DFT results

formula  space group  system  method  calculated E_gap [eV]  expt.
2H-silicon carbide  P6_3mc  ε_biax = +1% in the (0001) plane  PBE0@PBE  3.93  unstrained SiC (2H, P63mc): band gap = 3.33 eV (indirect)
cubic magnesium silicide  -  -  B3LYP  1.33  band gap = 0.78 eV (0 K)
zinc blende gallium phosphide  -  ε_biax = -0.8% in the (001) plane  GW (G0W0@PBE)  2.09  unstrained GaP (zincblende, F-43m): band gap = 2.27 eV (300 K)
trigonal CdZn2Sb2  P-3m1  -  LAK  0.00  -
cubic MgNiP  F-43m  -  r2SCAN  0.00  -
tetragonal GaYN2  P-4m2  -  HSE06@PBE  1.57  -
cubic Ti3InN4  Pm-3m  -  PBE  0.00  -
tetragonal NaMgSb  P4/nmm  -  HSE06@PBE  1.55  -
rock salt lithium bromide  -  -  PW91  5.15  band gap = 7.6 eV (rock salt, mostly low-temperature values)
tetragonal RbO2 (rubidium superoxide)  I4/mmm  lattice parameters set to BaO2 values  LDA  0.00  -
hcp lanthanum  -  pressure: 2 GPa  r2SCAN  0.00  La (Fm-3m) at ambient pressure: band gap = 0 eV (a metal, no gap)
hexagonal LuCo3B2  P6/mmm  -  WC  0.00  band gap = 0 eV (a metal, no gap)
alpha-cristobalite silica  -  -  r2SCAN  6.15  SiO2 (phase not stated): band gap = 8.8 eV
tetragonal Ga2AlAs3  I-4m2  lattice parameters set to Ga2AlP3 values  rSCAN  1.56  -
tetragonal Cu2RhPt  I4/mmm  lattice parameters set to Ru2RhPt values  LDA  0.00  -
tetragonal TiAl3 (titanium trialuminide)  P4/mmm  -  PBEsol  0.00  TiAl3 (phase not stated): band gap = 0 eV (metallic, no gap)